DFT results

MgCdZn2S4 (space group P3m1), P3m1-type order, 30% pairs of dissimilar atoms
functional: GGA-PBEsol
ΔE relative to the P3m1 ordered structure (20% unlike pairs): 2.131 meV per atom

In2Ga3Sb5 (space group R3m)
functional: GGA-PBEsol
calculated band-gap energy: 0.0 eV
experiment: Ga0.6In0.4Sb (alloy, F-43m): band gap 0.4 eV (polycrystal, 300 K, electrical and optical)

R-Nb2O5 (space group C2/m)
functional: PBE+D3(BJ)
density: 4.478 g/cm3
a: 12.94 Å
b lattice parameter: 3.825 Å
lattice parameter c: 3.983 Å
conventional unit cell angle β: 90.66 °
experiment: Nb2O5 (phase not stated): density 4.55 g/cm³

cubic Na2S, under biaxial strain of +1.6% in the (001) plane, other dimensions fixed
functional: PET-OMat-S (machine-learned potential)
E(ε) − E(0): 2.601 meV per atom
average in-plane stress (σ_xx + σ_yy)/2 (tensile > 0): 0.996 GPa

In3PSb2 (space group P3m1)
functional: GGA-PBEsol
electronic DOS in a window of about ±0.2 eV centered on the Fermi energy: 0.055 states/eV per atom
polycrystalline shear modulus in the Voigt-Reuss-Hill approximation: 22.13 GPa
E_VRH: 57.57 GPa
elastic stiffness coefficient c11: 80.42 GPa
elastic stiffness coefficient c12: 33.39 GPa
elastic stiffness coefficient c13: 28.69 GPa

WNbS3Se (space group P3m1)
functional: LDA
remark: doubtful: it includes the strain energy of another functional's geometry
E_f: -1.0 eV/atom

zircon-type ScPO4, -1% isotropic strain within the (001) plane
functional: LDA
directional harmonic mean hole mass ⟨1/m_h*⟩⁻¹: 1.971 mₑ
E(ε) − E(0): 2.081 meV per atom
average in-plane stress (σ_xx + σ_yy)/2 (tensile > 0): -3.400 GPa

Na3TaNb2O9 (space group Cm)
functional: HSE06@PBE
calculated band-gap energy: 4.0 eV

In3ScO6 (space group R3), lattice fixed to that of In3GaO6
functional: GGA-PBE
mean NN distance: 2.097 Å
⟨d_NN⟩ (Sc site, 6-fold coordination): 2.123 Å

TiHfSe4 (space group P-3m1)
functional: rev-vdW-DF2
volume: 23 Å3/atom

CdHfBr6 (space group R3)
functional: LDA
remark: doubtful
electron effective mass m*: 0.80 mₑ

tetragonal BiOBr (space group P4/nmm), [100] axis strained uniaxially by +1.5%
functional: r²SCAN+D4
volume: 21 Å3/atom
experiment: unstrained BiOBr (P4/nmm): volume 20.64 Å³/atom (diffraction)

trigonal K2GeF6, [0001] axis strained uniaxially by +1.5%
functional: LDA
volume: 13 Å3/atom
experiment: unstrained K2GeF6 (P-3m1): volume 14.13 Å³/atom (diffraction)

AlNbRu6 (space group P4/mmm), +2.4% biaxial strain in the (001) plane
functional: GGA-PBEsol
electronic DOS in a window of about ±0.2 eV centered on the Fermi energy: 1.364 states/eV per atom
E(ε) − E(0): 13.77 meV per atom
average in-plane stress (σ_xx + σ_yy)/2 (tensile > 0): 6.069 GPa

GaBAsSb (space group P3m1)
functional: GGA-PBEsol
density: 5.926 g/cm3
mean NN distance: 2.263 Å
a: 3.314 Å
lattice parameter c: 8.169 Å
⟨d_NN⟩ (B site, 4-fold coordination): 2.101 Å

Fe6GeAs (space group R-3m), lattice fixed to that of Ru6GeAs
functional: GGA-PBE
magnetic moment per atom: 1.9 μB/atom

L12 Fe3Ga
functional: GGA-PBE
a: 3.656 Å
density: 8.062 g/cm3
mean NN distance: 2.585 Å
minimum first-shell distance around Ga: 2.585 Å
longest Ga–X distance (X = first-shell neighbor): 2.585 Å
experiment: a = 3.679 Å (diffraction)

GaScN2 (space group P-4m2)
functional: GGA-PBEsol
remark: without LO-TO splitting
top zone-centre optical mode: 640 1/cm

Ge3Si (space group P-6m2)
functional: LDA
E_f: 0.0 eV/atom

ScIn2AlO6 (space group R3)
functional: GGA-PBEsol
lowest zone-centre optic mode frequency (negative when imaginary): 140.4 1/cm

cubic SrTiO3, -2.4% isotropic strain within the (110) plane
functional: GGA-PBEsol
calculated band-gap energy: 1.7 eV
experiment: unstrained SrTiO3 (Pm-3m): band gap 3.2 eV (298 K)

Cr2WHfN4 (space group P3m1), -2% isotropic strain within the (0001) plane
functional: SevenNet-l3i5 (machine-learned potential)
volume: 10 Å3/atom

GeSiO4 (space group C2)
functional: GGA-PBE
electron effective mass m*: 0.59 mₑ

Fe3O4 (space group F-43m)
functional: r²SCAN
electronic DOS in a window of about ±0.4 eV centered on the Fermi energy: 0.424 states/eV per atom
spin polarisation near the Fermi level: -93.89 %
polycrystalline shear modulus in the Voigt-Reuss-Hill approximation: 61.93 GPa
E_VRH: 168.3 GPa
largest on-site spin moment: 3.736 μB
Poisson's ratio ν_H in the Hill approximation: 0.359
experiment: Fe3O4 (Fd-3m): ordered moment 3.82 μB (single crystal, for Fe, 298 K, A (tetrahedral) site, 1.2% Ti, room temperature uncertain); Fe3O4 (cubic, Fd-3m): Poisson's ratio 0.263 (polycrystal, 293 K, isotropic average from single-crystal data); Fe3O4 (magnetite, Fd-3m): Young's modulus 230.8 GPa; Fe3O4 (magnetite, inverse spinel, Fd-3m): shear modulus 60.3 GPa (single crystal, Voigt-Reuss-Hill average from single-crystal constants, GHz ultrasonic interferometry)